DFT results

Hf3Ti2In (space group Cmmm), at 6 GPa by r2SCAN (remark: without LO-TO splitting) => highest phonon wavenumber at q = 0 (without LO–TO splitting) 240 cm⁻¹
Ba4Hg (space group I4/m), on the lattice of Ba4Zn by PBEsol (remark: without LO-TO splitting) => highest phonon wavenumber at q = 0 (without LO–TO splitting) 88 cm⁻¹
Ir5RhSi4 (space group C2/m) by PET-OMat-S (machine-learned potential) (remark: without LO-TO splitting) => highest phonon wavenumber at q = 0 (without LO–TO splitting) 459 cm⁻¹
TiMo3 (space group P4/mmm) by r2SCAN (remark: without LO-TO splitting) => highest phonon wavenumber at q = 0 (without LO–TO splitting) 302 cm⁻¹
alpha-selenium(IV) oxide, +0.75% shear strain between [110] and [001] by SevenNet-0+D3(BJ) (machine-learned potential) (remark: without LO-TO splitting) => highest phonon wavenumber at q = 0 (without LO–TO splitting) 858 cm⁻¹
CaF2-type iron disilicide by PBEsol (remark: without LO-TO splitting) => highest phonon wavenumber at q = 0 (without LO–TO splitting) 327 cm⁻¹
BeCd2O3 (space group Imm2) by PBEsol (remark: without LO-TO splitting) => highest phonon wavenumber at q = 0 (without LO–TO splitting) 749 cm⁻¹
orthorhombic perovskite BTO, +2.25% shear strain between [001] and [010] by r2SCAN (remark: without LO-TO splitting) => highest phonon wavenumber at q = 0 (without LO–TO splitting) 552 cm⁻¹; vs lab value: unstrained BaTiO3 (Amm2): highest zone-centre phonon 532 cm⁻¹ (Raman scattering)
BaPdCdGa (space group R3m), +2% uniaxial strain along [0001] by PET-OMAD-S (machine-learned potential) (remark: without LO-TO splitting) => highest phonon wavenumber at q = 0 (without LO–TO splitting) 179 cm⁻¹
CaZr2Pt3 (space group P4/mmm) by MACE-MPA-0 (machine-learned potential) (remark: without LO-TO splitting) => highest phonon wavenumber at q = 0 (without LO–TO splitting) 183 cm⁻¹
CsLiNiF6 (space group P312), on the lattice of CsLiPdF6 by r2SCAN (remark: without LO-TO splitting) => highest phonon wavenumber at q = 0 (without LO–TO splitting) 647 cm⁻¹
MoIr2Al (space group P4/mmm) by PBEsol (remark: without LO-TO splitting) => highest phonon wavenumber at q = 0 (without LO–TO splitting) 372 cm⁻¹
In2BiSbSe4 (space group P2/m), -0.8% biaxial strain in the (001) plane by PET-OMAD-S (machine-learned potential) (remark: without LO-TO splitting) => highest phonon wavenumber at q = 0 (without LO–TO splitting) 161 cm⁻¹
MgAg2SnS4 (space group I-4) by r2SCAN (remark: without LO-TO splitting) => highest phonon wavenumber at q = 0 (without LO–TO splitting) 350 cm⁻¹
SnPtS2Te2 (space group P3m1), +1% biaxial strain in the (0001) plane by rVV10 (remark: doubtful: it relaxed to a cell whose proportions differ from the given one's by over 8%; without LO-TO splitting) => highest phonon wavenumber at q = 0 (without LO–TO splitting) 248 cm⁻¹
MgRuGa (space group I4mm) by r2SCAN (remark: without LO-TO splitting) => highest phonon wavenumber at q = 0 (without LO–TO splitting) 323 cm⁻¹
KTlH2Br4 (space group I422), on the lattice of KTlH2Cl4 by PBEsol (remark: without LO-TO splitting) => highest phonon wavenumber at q = 0 (without LO–TO splitting) 1098 cm⁻¹
SrThBr6 (space group R-3), +2% biaxial strain in the (0001) plane, other dimensions held by r2SCAN (remark: without LO-TO splitting) => highest phonon wavenumber at q = 0 (without LO–TO splitting) 186 cm⁻¹
HfPb2 (space group Cmcm) by HSE06 (remark: without LO-TO splitting) => highest phonon wavenumber at q = 0 (without LO–TO splitting) 128 cm⁻¹
LaNiSi (space group I41md) by MACE-MPA-0 (machine-learned potential) (remark: without LO-TO splitting) => highest phonon wavenumber at q = 0 (without LO–TO splitting) 269 cm⁻¹
ReRh2 (space group Cmcm), +2% biaxial strain in the (010) plane by PBEsol (remark: without LO-TO splitting) => highest phonon wavenumber at q = 0 (without LO–TO splitting) 244 cm⁻¹
CaSnCl4 (space group C2/m), on the lattice of CaSnBr4 by LDA (remark: without LO-TO splitting) => highest phonon wavenumber at q = 0 (without LO–TO splitting) 240 cm⁻¹
Mg2Zn3Se5 (space group I4/mmm) by PBEsol (remark: without LO-TO splitting) => highest phonon wavenumber at q = 0 (without LO–TO splitting) 233 cm⁻¹
CaZn2O3 (space group P63mc) by PBEsol (remark: without LO-TO splitting) => highest phonon wavenumber at q = 0 (without LO–TO splitting) 601 cm⁻¹
Na2YAsO4 (space group P2/m) by r2SCAN (remark: without LO-TO splitting) => highest phonon wavenumber at q = 0 (without LO–TO splitting) 517 cm⁻¹
Pt8Pd2ZnHg (space group I4/mmm) by r2SCAN (remark: without LO-TO splitting) => highest phonon wavenumber at q = 0 (without LO–TO splitting) 206 cm⁻¹
Cd2MgSeTe2 (space group Imm2) by PET-OMAD-S (machine-learned potential) (remark: without LO-TO splitting) => highest phonon wavenumber at q = 0 (without LO–TO splitting) 261 cm⁻¹
PtS2Cl2 (space group C2/m), +2.4% uniaxial strain along [010] by rev-vdW-DF2 (remark: without LO-TO splitting) => highest phonon wavenumber at q = 0 (without LO–TO splitting) 431 cm⁻¹
BaSrPtZn (space group R3m) by PBEsol (remark: without LO-TO splitting) => highest phonon wavenumber at q = 0 (without LO–TO splitting) 182 cm⁻¹
PdAuNiSn2 (space group P3m1), +1% biaxial strain in the (10-10) plane, other dimensions held by MACE-MPA-0 (machine-learned potential) (remark: without LO-TO splitting) => highest phonon wavenumber at q = 0 (without LO–TO splitting) 186 cm⁻¹
ScPtPd2 (space group P4/mmm), at 5 GPa by r2SCAN (remark: without LO-TO splitting) => highest phonon wavenumber at q = 0 (without LO–TO splitting) 227 cm⁻¹
B2 TiRu, +4.5% shear strain between [001] and [110] by PET-OMAD-S (machine-learned potential) (remark: without LO-TO splitting) => highest phonon wavenumber at q = 0 (without LO–TO splitting) 228 cm⁻¹